First-principles data

Calculations on the (010) surface of Si2CGe (space group Cm) (3.4 Å film) with PBEsol yield a surface energy σ of 0.90 J/m^2.
With BLYP, we obtain for tantalum(V) oxide (space group No. 65) a calculated minimum vertical band gap of 2.845 eV. When Ta2O5 (Amm2) is measured, the band gap is 4.0 eV (powder, diffuse reflectance).